{"compound": "zinc telluride (ZnTe)", "space_group": "#181", "measured": "ZnTe (F-43m): volume = 28.22 Å³/atom (diffraction)", "method": "PBEsol", "average volume per atom [Å^3/atom]": 25.1}
{"compound": "YScGaN₃", "space_group": "#44", "method": "MACE-MPA-0 (machine-learned potential)", "average volume per atom [Å^3/atom]": 12.1}
{"compound": "GaAl₅", "space_group": "#12", "method": "MACE-MPA-0 (machine-learned potential)", "average volume per atom [Å^3/atom]": 16.7}
{"compound": "BaCo₂As₂", "space_group": "#139", "method": "PBEsol", "average volume per atom [Å^3/atom]": 18.6}
{"compound": "VPt3Se8", "space_group": "P-3m1", "method": "PBE+D3(BJ)", "average volume per atom [Å^3/atom]": 20.0}
{"compound": "Li2AlBS4", "space_group": "I-4", "method": "PET-OMAD-S (machine-learned potential)", "average volume per atom [Å^3/atom]": 17.1}
{"compound": "GeHfO4", "space_group": "Cmmm", "measured": "GeHfO4 (I41/a): volume = 10.34 Å³/atom (diffraction)", "method": "PBE", "average volume per atom [Å^3/atom]": 11.2}
{"compound": "Ge₃CSi₆", "space_group": "#8", "method": "GFN1-xTB (tight binding)", "average volume per atom [Å^3/atom]": 20.4}
{"compound": "MnCoPdNi", "space_group": "#25", "method": "PBE", "average volume per atom [Å^3/atom]": 12.8}
{"compound": "SiGe₄C", "space_group": "#8", "method": "r2SCAN", "average volume per atom [Å^3/atom]": 18.9}
{"compound": "Ti₃CoPd₂Ge₃", "space_group": "#38", "method": "PBE", "average volume per atom [Å^3/atom]": 15.2}
{"compound": "In₃P₂Sb", "space_group": "#44", "method": "PBEsol", "average volume per atom [Å^3/atom]": 28.0}
{"compound": "CuAl3", "space_group": "C2/m", "method": "PBEsol", "average volume per atom [Å^3/atom]": 14.8}
{"compound": "Hf2SiGeO8", "space_group": "Immm", "method": "PBE", "average volume per atom [Å^3/atom]": 10.8}
{"compound": "Rb₂SeBr₆", "space_group": "#139", "method": "r2SCAN+rVV10", "average volume per atom [Å^3/atom]": 31.9}
{"compound": "GST225 (Ge₂Sb₂Te₅)", "space_group": "#8", "method": "PBEsol", "average volume per atom [Å^3/atom]": 29.7}
{"compound": "H4NBr", "space_group": "P-43m", "measured": "volume = 10.67 Å³/atom (diffraction)", "method": "r2SCAN", "average volume per atom [Å^3/atom]": 10.7}
{"compound": "spinel ZnGa2O4", "space_group": "Fd-3m", "method": "GFN1-xTB (tight binding)", "average volume per atom [Å^3/atom]": 11.7}
{"compound": "α-zirconium", "space_group": "#194", "measured": "volume = 23.28 Å³/atom (diffraction)", "method": "MACE-MPA-0 (machine-learned potential)", "average volume per atom [Å^3/atom]": 23.5}
{"compound": "wolfram (W)", "space_group": "#223", "measured": "volume = 16.42 Å³/atom (diffraction)", "method": "PBEsol", "average volume per atom [Å^3/atom]": 16.0}
{"compound": "MgGa₂SnN₄", "space_group": "#6", "method": "PBEsol", "average volume per atom [Å^3/atom]": 12.6}
{"compound": "PbSi₂N₄", "space_group": "#160", "method": "GFN1-xTB (tight binding)", "average volume per atom [Å^3/atom]": 10.8}
{"compound": "Fe₃Co₂Pd", "space_group": "#123", "method": "PBE", "average volume per atom [Å^3/atom]": 12.3}
{"compound": "Cu₃Rh", "space_group": "#221", "method": "PBEsol", "average volume per atom [Å^3/atom]": 12.0}
{"compound": "CuAu-ordered Ga₂SbAs", "space_group": "#115", "method": "PBE+D3", "average volume per atom [Å^3/atom]": 26.8}
{"compound": "1T'-tantalum(IV) telluride", "space_group": "#12", "measured": "volume = 26.32 Å³/atom (diffraction)", "method": "PET-OMat-S (machine-learned potential)", "average volume per atom [Å^3/atom]": 28.1}
{"compound": "Ba₂Ca₂Hf₃TiO₁₂", "space_group": "#81", "method": "MACE-MPA-0 (machine-learned potential)", "average volume per atom [Å^3/atom]": 13.6}
{"compound": "In₂AlGaO₆", "space_group": "#146", "method": "r2SCAN+D3(BJ)", "average volume per atom [Å^3/atom]": 10.7}
{"compound": "AlIn₃C₂O₂", "space_group": "#156", "method": "PBEsol", "average volume per atom [Å^3/atom]": 15.2}
{"compound": "CsRb3O4", "space_group": "C2", "method": "PBEsol", "average volume per atom [Å^3/atom]": 22.7}
{"compound": "In₂Al₂P₂SbAs", "space_group": "#6", "method": "PBEsol", "average volume per atom [Å^3/atom]": 25.6}
{"compound": "Cr₂MoWN₄", "space_group": "#42", "method": "LDA", "remark": "doubtful", "average volume per atom [Å^3/atom]": 8.9}